DFT results

In the lab, unstrained ZrO2 (tetragonal, P42/nmc) shows a band gap of 5.8 eV. ZrO2 [P42/nmc] (+2% biaxial strain in the (100) plane, other dimensions held) was studied in mBJ, where its computed E_gap equals 4.91 eV.

Within HSE12s, CuZnIrTi [F-43m] is found to have a computed E_gap of 0.00 eV.

Within HSE06, YAuTe2 [R-3m] is found to have a computed E_gap of 1.67 eV.

Within r2SCANh, SnCs2H6 [P-3m1] is found to have a computed E_gap of 2.66 eV.

In2Se2S [Cm] was studied in HSE06+D3(BJ), where its computed E_gap equals 1.65 eV.

Within HISS, Li2Ta3 [I4/mmm] (in the Ta3Cu2 lattice) is found to have a computed E_gap of 0.00 eV.

Cd3GeI8 [R-3m] (under biaxial strain of +1% in the (0001) plane) was studied in TPSS, where its computed E_gap equals 1.90 eV.

Within SCAN, In4NP2As [R3m] (under 6 GPa) is found to have a computed E_gap of 0.00 eV.

Within HSE06, SrAs2O6 [C2/m] (on the lattice of SrV2O6) is found to have a computed E_gap of 3.65 eV.

Cu2Mo [Cmcm] (in the TiCu2 lattice) was studied in HSE06, where its computed E_gap equals 0.00 eV.

Rb3CsCl8 [Cm] was studied in DSH, where its computed E_gap equals 4.95 eV.

AgYP [P-6m2] was studied in HSE06, where its computed E_gap equals 0.00 eV.

In experiments on unstrained SnS (Pnma), the band gap is 1.01 eV (powder, diffuse reflectance spectroscopy). α-SnS (under biaxial strain of -1.5% in the (001) plane) was studied in QSGW, where its computed E_gap equals 1.36 eV.

Experimentally, unstrained MoTe2 (2H, P63/mmc) has a band gap of 1.0 eV (bulk, indirect). Within r2SCAN+rVV10, 2H-MoTe2 [P63/mmc] (-1% uniaxial strain along [0001]) is found to have a computed E_gap of 0.81 eV.

SnSi5 [I-4m2] (uniaxially strained by +1.5% along [001]) was studied in evGW@r2SCAN, where its computed E_gap equals 0.89 eV.

Zn3Mg2S4Te [R3m] was studied in PBEsol (remark: doubtful: the gap is so narrow that the bands may be crossed or inverted), where its computed E_gap equals 0.12 eV.

GaAlS2F2 [Pm] was studied in HSE06+D3, where its computed E_gap equals 5.00 eV.

Within LC-ωPBE, Ga6P2AsSb3 [P3m1] (uniaxially strained by +1.2% along [0001]) is found to have a computed E_gap of 4.40 eV.

PtPdH6 [R-3] (under biaxial strain of -1.6% in the (10-10) plane) was studied in PBEsol, where its computed E_gap equals 0.00 eV.

Within HSE06, AgAuSc [I4mm] (uniaxially strained by -2% along [110]) is found to have a computed E_gap of 0.00 eV.

SnGeSi [P-3m1] was studied in LDA, where its computed E_gap equals 0.00 eV.

W2YSi2C [P4/mmm] was studied in HISS, where its computed E_gap equals 0.00 eV.

Within optB88-vdW, ScAu2Zn [Fm-3m] is found to have a computed E_gap of 0.00 eV.

GaAl3As2Bi2 [P3m1] was studied in LDA, where its computed E_gap equals 0.00 eV.

Within HSE06, ScAl4P3Se3 [Pmm2] is found to have a computed E_gap of 1.35 eV.

BeLiAs [P4/nmm] (under biaxial strain of +3% in the (100) plane) was studied in r2SCAN+D3(BJ), where its computed E_gap equals 1.23 eV.

Within PBEsol, Au3RbSi [R3m] (under biaxial strain of +1.5% in the (11-20) plane) is found to have a computed E_gap of 0.00 eV.

AuBiTe2 [R-3m] was studied in r2SCAN0, where its computed E_gap equals 1.82 eV.

Within rSCAN, ZrSrO2S [P4mm] is found to have a computed E_gap of 3.48 eV.

SnCl4 [C2/c] (under 3 GPa) was studied in B3PW91, where its computed E_gap equals 4.66 eV.

LiKO [Cmce] (sheared by +0.75% between the [100] and [010] axes) was studied in PBEsol, where its computed E_gap equals 2.60 eV.

Within r2SCAN, CdPbNa2Cl6 [R3] (uniaxially strained by +0.5% along [1-100]) is found to have a computed E_gap of 3.97 eV.